DFT results

Experiment gives BiTeBr (P3m1) a density of 6.65 g/cm³ (experimental density). orthorhombic BiTeBr [Pnma, No. 62] was studied in r2SCAN+rVV10, where its volumetric mass density equals 6.87 g/cm3, its ΔE vs. competing phases equals 28 meV per atom and its cohesive energy equals 2.70 eV/atom.

tetragonal Cs2NaLiBr4 [P4/mmm, No. 123] was studied in r2SCAN+rVV10, where its calculated direct gap Eg^dir equals 3.73 eV.

Within r2SCAN+rVV10, trigonal Li2GeF6 [P-31m, No. 162] is found to have a calculated band gap of 7.5 eV.

hexagonal W2Ni3Be [P63/mmc, No. 194] was studied in DFT (PBE), where its ΔEf equals -0.1 eV/atom.

Within r2SCAN+rVV10, orthorhombic RbPbCl3 [Pnma, No. 62] is found to have a total magnetic moment per atom of 0.0 μ_B/atom.

Within r2SCAN meta-GGA, Mn4Al [P213] is found to have a volumetric mass density of 5.67 g/cm3, a ΔE vs. competing phases of 55 meV per atom, a cohesive energy of 3.39 eV/atom and an electronic DOS g(EF) of 0.44 per eV per atom.

Experimentally, Cd3PCl3 (trigonal, P-3) has a density of 4.4 g/cm³ (powder, measured density). Within HSEsol, Cd3PCl3 [P-3m1] is found to have a calculated direct gap Eg^dir of 3.08 eV, a volumetric mass density of 4.43 g/cm3 and a ΔE vs. competing phases of 6 meV per atom.

Within the RPA on the volume (on PBEsol's orbitals), rhombohedral CsLaTe2 [R-3m, No. 166] is found to have a RPA equilibrium volume of 42.53 Å3/atom.

hexagonal Sc2NbB6 [P6/mmm, No. 191] was studied in r2SCAN meta-GGA, where its volumetric mass density equals 4.75 g/cm3, its cohesive energy equals 6.69 eV/atom and its electronic DOS g(EF) equals 0.178 per eV per atom.

orthorhombic GdAu3 [Pmmn, No. 59] was studied in r2SCAN meta-GGA, where its bulk modulus B equals 106 GPa.

KIrGe3 [I4mm] was studied in r2SCAN meta-GGA, where its calculated band gap equals 0.0 eV.

Within r2SCAN+rVV10, trigonal CaNi(CN)2 [P3m1, No. 156] is found to have an average volume per atom of 13 Å3/atom.

Within r2SCAN meta-GGA, hexagonal LiSrAs [P63/mmc, No. 194] is found to have a ΔEf of -1.2 eV/atom.

As measured, Fe2AlB2 (Cmmm) has a Curie temperature of 280 K (from an Arrott plot, on a polycrystal). Fe2AlB2 MAB phase (transition: Curie) was studied in PBE linear response, Monte Carlo, where its Curie temperature from linear response equals 413 K.

monoclinic CsLaCu2Se4 [Pc, No. 7] was studied in r2SCAN+rVV10, where its average volume per atom equals 25 Å3/atom.

monoclinic Sn2P2S6 [Pc, No. 7] was studied in DD-r2SCANH with spin-orbit coupling, where its bandgap difference (lowest direct − fundamental, DD-r2SCANH) equals 0.16 eV.

Within r2SCAN meta-GGA, orthorhombic ZrMn2Pt3Sb3 [C222, No. 21] is found to have a ΔEf of -0.8 eV/atom.

Within r2SCAN+rVV10, orthorhombic CuSiO2F2 [Imma, No. 74] is found to have a total magnetic moment per atom of 0.0 μ_B/atom.

monoclinic NbOCl2 [C2/m, No. 12] was studied in HSE06 hybrid DFT, where its calculated direct gap Eg^dir equals 1.74 eV.

Within r2SCANh, monoclinic double perovskite Sr2CoWO6 is found to have a volumetric mass density of 6.91 g/cm3.

Within HSEsol, NaLiMg3Te4 [P-43m] is found to have a calculated direct gap Eg^dir of 3.10 eV and a volumetric mass density of 3.56 g/cm3.

Within r2SCAN meta-GGA, rhombohedral Si3KrO6 [R-3m, No. 166] is found to have a volumetric mass density of 2.84 g/cm3, a ΔE vs. competing phases of 55 meV per atom and a cohesive energy of 5.77 eV/atom.

BrF3 [Cmc21] was studied in r2SCAN+rVV10, where its total magnetic moment per atom equals 0.0 μ_B/atom.

Within r2SCAN+rVV10, monoclinic BiSe2 [C2/m, No. 12] is found to have a ΔEf of -0.3 eV/atom.

Within r2SCAN+U+rVV10, FeThI5Br [P1] is found to have a total magnetic moment per atom of 0.0 μ_B/atom.

monoclinic Rb3BAs2 [C2/c, No. 15] was studied in DFT (PBE), where its ΔEf equals -0.3 eV/atom.

orthorhombic Th2MnAl4 [Cmcm, No. 63] was studied in DFT (PBE), where its volumetric mass density equals 6.78 g/cm3, its ΔE vs. competing phases equals 58 meV per atom, its cohesive energy equals 4.64 eV/atom and its electronic DOS g(EF) equals 0.43 per eV per atom.

Within r2SCAN+rVV10, tetragonal Tl2BaCl4 [I4/mmm, No. 139] is found to have a calculated direct gap Eg^dir of 3.90 eV.

Within DD-r2SCANH with spin-orbit coupling, double perovskite Cs2BiCuCl6 [Fm-3m, No. 225] is found to have a bandgap difference (lowest direct − fundamental, DD-r2SCANH) of 0.56 eV.

monoclinic LiMn(TeO3)2 [P21/c, No. 14] was studied in DFT (PBE), where its average volume per atom equals 13 Å3/atom.

hexagonal GdPt3Ga6 [P-6m2, No. 187] was studied in r2SCAN meta-GGA (remark: the magnetic order is undecided), where its total magnetic moment per atom equals 0.7 μ_B/atom.

Within DD-RSH-CAM with spin-orbit coupling, hexagonal NaBaAs [P63/mmc, No. 194] is found to have a calculated minimum direct energy gap less the fundamental gap with the dielectric-dependent range-separated hybrid DD-RSH-CAM of 0.24 eV.